Simulation summary

Mo6RhCu in Pm-3 was studied in GGA-PBEsol, where its cell volume per atom equals 14.7 Å^3/atom.
Within PET-MAD-S 1.6 (machine-learned potential), WAlS4 in C2/m is found to have a cell volume per atom of 18.9 Å^3/atom.
Al4SiGe3P4 in Cm, No. 8 was studied in Hartree-Fock, where its cell volume per atom equals 21.9 Å^3/atom.
Within PET-OMAD-S (machine-learned potential), Zr3CN2 in Cm is found to have a cell volume per atom of 12.4 Å^3/atom.
AlY2Si2 in Immm, No. 71 (under biaxial strain of +0.5% in the (001) plane) was studied in GGA-PBEsol, where its cell volume per atom equals 20.0 Å^3/atom. Measurements on unstrained AlY2Si2 (Immm) find a volume of 20.17 Å³/atom (diffraction).
IrRhAl4 in C2/m was studied in HSE06 hybrid DFT, where its cell volume per atom equals 13.9 Å^3/atom.
FeReB2 in Amm2, No. 38 was studied in MACE-MPA-0 (machine-learned potential), where its cell volume per atom equals 9.1 Å^3/atom.
cubic perovskite BaNbO3 in Pm-3m was studied in r2SCAN meta-GGA, where its cell volume per atom equals 13.8 Å^3/atom. Measurements on it find a volume of 13.18 Å³/atom (diffraction).